When TiTaCo4Pt2 (space group Pmm2) is calculated with PBEsol+DMFT, the largest local d moment surviving at long times in the paramagnet is 0.448 μ_B, the maximum short-time (τ = 0) d-shell moment is 1.597 μ_B and the mass enhancement factor is 1.587. We ran vdW-DF3-opt1 on Y2Cr2C3 (space group C2/m) and found that its electronic DOS in a window of about ±0.2 eV centered on the Fermi energy is 0.662 states/eV per atom. When YTiPt6 (space group P4/mmm) (+1.12% shear strain between [110] and [001]) is calculated with r2SCAN, the average nearest-neighbour interatomic distance is 2.759 Å, the shortest Y nearest-neighbour distance is 2.838 Å and the longest Y bond length in the first coordination shell is 2.940 Å. When Mo2Co3Al (space group Cmmm) (at a pressure of 2 GPa) is calculated with r2SCAN, the electronic DOS in a window of about ±0.2 eV centered on the Fermi energy is 0.687 states/eV per atom. Experiment gives CuSbS2 (Pnma) a formation enthalpy of -0.3288 eV/atom (powder, 298 K, EMF with a Cu+ solid electrolyte). We ran MACE-MPA-0+D3(BJ) (machine-learned potential) on chalcostibite CuSbS2 and found that its formation enthalpy is -0.3 eV/atom. When ordered Cd0.6Zn0.4Te (space group Cm) (biaxial ε_∥ = -0.8%, (100) plane) is calculated with PBEsol, the strain energy is 1.018 meV atom⁻¹ and the mean in-plane normal stress in the tension-positive convention is -0.589 GPa. We ran BEEF-vdW on Nb3W2 (space group C2/m) (on the lattice of V3W2) and found that its electronic DOS in a window of about ±0.2 eV centered on the Fermi energy is 0.508 states/eV per atom. When B2 LaIn is calculated with BEEF-vdW, the compression modulus is 47 GPa. We ran PBEsol on Ti3RuCoCu (space group I4/mmm) (I4/mmm chemical order, 100% hetero-pairs) and found that its net magnetization is 0.1 μB per atom. We ran HSE06 on LaLiCdAs2 (space group P3m1) (biaxial ε_∥ = -1.5%, (0001) plane) and found that its unit-cell edge length a is 4.339 Å, its unit cell dimension c is 7.205 Å, its crystal density is 5.770 g/cc, its average nearest-neighbour interatomic distance is 2.741 Å, its shortest Li nearest-neighbour distance is 2.655 Å and its longest Li bond length in the first coordination shell is 3.076 Å. When Mn (space group Fm-3m) (at a pressure of 10 GPa) is calculated with PBEsol+SOC, the electronic DOS in a window of about ±0.2 eV centered on the Fermi energy is 1.403 states/eV per atom and the H − H(P63/mmc) is 21.35 meV atom⁻¹. When CsKMgPb (space group P21/m) is calculated with PET-OMAD-S (machine-learned potential), the compression modulus is 10 GPa. When Pb5CdSe3Te3 (space group P3m1) is calculated with r2SCAN, the CBM effective mass is 0.19 mₑ. We ran PBEsol on UReB3 (space group P63/mmc) ([11-20] axis strained uniaxially by +2.4%) and found that its min. optical phonon freq. at Γ (imag. as negative) is 122.8 cm⁻¹. When Hf4V5 (space group I4/mmm) is calculated with PBEsol, the formation enthalpy is 0.2 eV/atom. When A15 Zr3Sn is calculated with r2SCAN, the compression modulus is 106 GPa.